DFT results

Crystal  Symmetry  System  Method  Remark  Result  measured
kesterite SnZnCu2S4  -  temperature: 300  HSE  -  maximum directional lattice thermal conductivity κ_lat at room temperature (BTE with HSE06 force constants) 8.91 W/m-K; mean lattice contribution to the thermal conductivity at room temperature with all elements monoisotopic (Boltzmann equation, HSE06) 8.59 W/m-K; four-phonon scattering rate normalized to the total rate for heat-carrying phonons at room temperature (BTE at the HSE06 level) 17.9 %; phonon mean-free-path at a normalised accumulated thermal conductivity of 0.5 at room temperature (Peierls–Boltzmann equation, HSE06) 261.1 nm; a-axis lattice thermal conductivity at room temperature (BTE, HSE06) 8.33 W/m-K; lattice thermal conductivity along the b axis at room temperature from the Boltzmann transport equation with HSE06 8.33 W/m-K  thermal conductivity = 5.1 W/(m K) (single crystal, 295 K, 3-omega method)
BiInTe  Pnma  -  HSE  -  maximum directional lattice thermal conductivity κ_lat at room temperature (BTE with HSE06 force constants) 3.93 W/m-K  -
zinc-blende InP  F-43m  temperature: 300  HSE  -  maximum directional lattice thermal conductivity κ_lat at room temperature (BTE with HSE06 force constants) 81.64 W/m-K; mean lattice contribution to the thermal conductivity at room temperature with all elements monoisotopic (Boltzmann equation, HSE06) 82.42 W/m-K; four-phonon scattering rate normalized to the total rate for heat-carrying phonons at room temperature (BTE at the HSE06 level) 30.9 %; phonon mean-free-path at a normalised accumulated thermal conductivity of 0.5 at room temperature (Peierls–Boltzmann equation, HSE06) 830.0 nm; a-axis lattice thermal conductivity at room temperature (BTE, HSE06) 81.64 W/m-K; lattice thermal conductivity along the b axis at room temperature from the Boltzmann transport equation with HSE06 81.64 W/m-K  thermal conductivity = 0.68 W/(cm K) (300 K, n-type)
Zn2SnSiP4  I-4  temperature: 300  HSE  -  maximum directional lattice thermal conductivity κ_lat at room temperature (BTE with HSE06 force constants) 28.24 W/m-K; mean lattice contribution to the thermal conductivity at room temperature with all elements monoisotopic (Boltzmann equation, HSE06) 28.76 W/m-K; four-phonon scattering rate normalized to the total rate for heat-carrying phonons at room temperature (BTE at the HSE06 level) 7.8 %; phonon mean-free-path at a normalised accumulated thermal conductivity of 0.5 at room temperature (Peierls–Boltzmann equation, HSE06) 519.1 nm; a-axis lattice thermal conductivity at room temperature (BTE, HSE06) 28.24 W/m-K; lattice thermal conductivity along the b axis at room temperature from the Boltzmann transport equation with HSE06 28.24 W/m-K  -
In3Ru  P42/mnm  -  HSE  -  maximum directional lattice thermal conductivity κ_lat at room temperature (BTE with HSE06 force constants) 4.53 W/m-K  -
MgTe  F-43m  -  HSE  -  maximum directional lattice thermal conductivity κ_lat at room temperature (BTE with HSE06 force constants) 17.69 W/m-K  -
CdSi2O5  Pbam  -  HSE  -  maximum directional lattice thermal conductivity κ_lat at room temperature (BTE with HSE06 force constants) 9.66 W/m-K  -
pyroxene-type GaBiO3  -  temperature: 300  HSE  -  maximum directional lattice thermal conductivity κ_lat at room temperature (BTE with HSE06 force constants) 4.33 W/m-K; mean lattice contribution to the thermal conductivity at room temperature with all elements monoisotopic (Boltzmann equation, HSE06) 2.92 W/m-K; four-phonon scattering rate normalized to the total rate for heat-carrying phonons at room temperature (BTE at the HSE06 level) 13.0 %; phonon mean-free-path at a normalised accumulated thermal conductivity of 0.5 at room temperature (Peierls–Boltzmann equation, HSE06) 11.3 nm; a-axis lattice thermal conductivity at room temperature (BTE, HSE06) 4.33 W/m-K; lattice thermal conductivity along the b axis at room temperature from the Boltzmann transport equation with HSE06 2.72 W/m-K  -
CuAlSnSe4  I-4  temperature: 300  HSE  -  maximum directional lattice thermal conductivity κ_lat at room temperature (BTE with HSE06 force constants) 5.94 W/m-K; mean lattice contribution to the thermal conductivity at room temperature with all elements monoisotopic (Boltzmann equation, HSE06) 4.84 W/m-K; four-phonon scattering rate normalized to the total rate for heat-carrying phonons at room temperature (BTE at the HSE06 level) 10.9 %; phonon mean-free-path at a normalised accumulated thermal conductivity of 0.5 at room temperature (Peierls–Boltzmann equation, HSE06) 128.0 nm; a-axis lattice thermal conductivity at room temperature (BTE, HSE06) 4.19 W/m-K; lattice thermal conductivity along the b axis at room temperature from the Boltzmann transport equation with HSE06 4.19 W/m-K  -
ordered Mg0.2Hg0.8Te  I-4m2  temperature: 300  HSE  k-mesh untested  maximum directional lattice thermal conductivity κ_lat at room temperature (BTE with HSE06 force constants) 1.15 W/m-K; mean lattice contribution to the thermal conductivity at room temperature with all elements monoisotopic (Boltzmann equation, HSE06) 1.06 W/m-K; a-axis lattice thermal conductivity at room temperature (BTE, HSE06) 1.15 W/m-K; lattice thermal conductivity along the b axis at room temperature from the Boltzmann transport equation with HSE06 1.15 W/m-K; κL,c (300 K, BTE, HSE06) 0.87 W/m-K  -
DyTaO4  C2/c  -  HSE  -  maximum directional lattice thermal conductivity κ_lat at room temperature (BTE with HSE06 force constants) 6.77 W/m-K  -
ScGa(BO3)2  R-3  -  HSE  -  maximum directional lattice thermal conductivity κ_lat at room temperature (BTE with HSE06 force constants) 14.53 W/m-K  -
Ta4Ra5O15  P-3m1  temperature: 300  HSE  -  maximum directional lattice thermal conductivity κ_lat at room temperature (BTE with HSE06 force constants) 2.56 W/m-K; mean lattice contribution to the thermal conductivity at room temperature with all elements monoisotopic (Boltzmann equation, HSE06) 2.30 W/m-K; four-phonon scattering rate normalized to the total rate for heat-carrying phonons at room temperature (BTE at the HSE06 level) 8.0 %; phonon mean-free-path at a normalised accumulated thermal conductivity of 0.5 at room temperature (Peierls–Boltzmann equation, HSE06) 18.0 nm; a-axis lattice thermal conductivity at room temperature (BTE, HSE06) 2.56 W/m-K; lattice thermal conductivity along the b axis at room temperature from the Boltzmann transport equation with HSE06 2.56 W/m-K  -
CdGa4Sb4S  R3m  temperature: 300  HSE  -  maximum directional lattice thermal conductivity κ_lat at room temperature (BTE with HSE06 force constants) 13.10 W/m-K; mean lattice contribution to the thermal conductivity at room temperature with all elements monoisotopic (Boltzmann equation, HSE06) 11.94 W/m-K; four-phonon scattering rate normalized to the total rate for heat-carrying phonons at room temperature (BTE at the HSE06 level) 14.1 %; phonon mean-free-path at a normalised accumulated thermal conductivity of 0.5 at room temperature (Peierls–Boltzmann equation, HSE06) 151.4 nm; a-axis lattice thermal conductivity at room temperature (BTE, HSE06) 13.10 W/m-K; lattice thermal conductivity along the b axis at room temperature from the Boltzmann transport equation with HSE06 13.10 W/m-K  -
Ga2CoS4  I-4  temperature: 300  HSE  without scattering by spins  maximum directional lattice thermal conductivity κ_lat at room temperature (BTE with HSE06 force constants) 21.24 W/m-K; mean lattice contribution to the thermal conductivity at room temperature with all elements monoisotopic (Boltzmann equation, HSE06) 17.85 W/m-K; a-axis lattice thermal conductivity at room temperature (BTE, HSE06) 15.71 W/m-K; lattice thermal conductivity along the b axis at room temperature from the Boltzmann transport equation with HSE06 15.71 W/m-K; κL,c (300 K, BTE, HSE06) 21.24 W/m-K  -
Ga2GeSe  I-42d  -  HSE  -  maximum directional lattice thermal conductivity κ_lat at room temperature (BTE with HSE06 force constants) 9.14 W/m-K  -